Computed values

Task: estimate the SevenNet-l3i5 (machine-learned potential) result for ordered Cd0.5Zn0.5GeO3 in #146 (remark: without LO-TO splitting).
Answer: ω_max(Γ) 648 cm-1

Task: estimate the DFT (PBE) result for ordered Ga0.5Al0.5N in #156 (-1% (0001) biaxial strain) (remark: without LO-TO splitting).
Answer: ω_max(Γ) 762 cm-1

Task: estimate the EAM (force field) result for Al9Ta2Ti in #69 (+1.5% (001) biaxial strain) (remark: without LO-TO splitting).
Answer: ω_max(Γ) 307 cm-1

Q: What does PET-MAD-S 1.6 (machine-learned potential) give for NbTiGe4 in #22 (remark: without LO-TO splitting)?
A: The ω_max(Γ) is 285 cm-1.

Q: What does Stillinger-Weber (force field) give for ordered HgS0.5Se0.5 in #156 (remark: without LO-TO splitting)?
A: The ω_max(Γ) is 341 cm-1.

Q: What does PET-OMat-S (machine-learned potential) give for ZnBeCd3SeTe4 in #21 (remark: without LO-TO splitting)?
A: The ω_max(Γ) is 398 cm-1.

Q: What does DFT (PBEsol) give for Hf3Si3N8 in #146 (remark: without LO-TO splitting)?
A: The ω_max(Γ) is 898 cm-1.

Q: What does DFT (PBEsol) give for AlInO3 in #161 (remark: without LO-TO splitting)?
A: The ω_max(Γ) is 676 cm-1.

Task: estimate the MACE-MPA-0+D3(BJ) (machine-learned potential) result for LaScAl2O6 in P-3m1 (remark: without LO-TO splitting).
Answer: ω_max(Γ) 799 cm-1

When GaSb (F-43m) is measured, the highest zone-centre phonon is 226 cm⁻¹ (by Raman scattering, on a bulk sample).
Task: estimate the DFT (PBE) result for gallium(III) antimonide (remark: without LO-TO splitting).
Answer: ω_max(Γ) 210 cm-1

Q: What does DFT-LDA give for Ir2Si in #194 (remark: without LO-TO splitting)?
A: The ω_max(Γ) is 372 cm-1.

Task: estimate the PET-OMat-S (machine-learned potential) result for Cu2PI in R-3m (remark: without LO-TO splitting).
Answer: ω_max(Γ) 216 cm-1

Task: estimate the MACE-MPA-0 (machine-learned potential) result for hcp lutecium (remark: without LO-TO splitting).
Answer: ω_max(Γ) 71 cm-1

Q: What does SevenNet-0 (machine-learned potential) give for ordered Ge1.5Si1.5N4 in #166 (remark: without LO-TO splitting)?
A: The ω_max(Γ) is 846 cm-1.

Q: What does DFT (PBEsol) give for cesium tetrabromopalladate in #123 (remark: without LO-TO splitting)?
A: The ω_max(Γ) is 252 cm-1.

Experimentally, unstrained SiC (3C (zinc blende), F-43m) has a highest zone-centre phonon of 797.5 cm⁻¹ (292 K, FTIR reflectance).
Q: What does DFT (PBE) give for 4H-carborundum (ε_biax = +2% in the (0001) plane, all other strains zero) (remark: without LO-TO splitting)?
A: The ω_max(Γ) is 871 cm-1.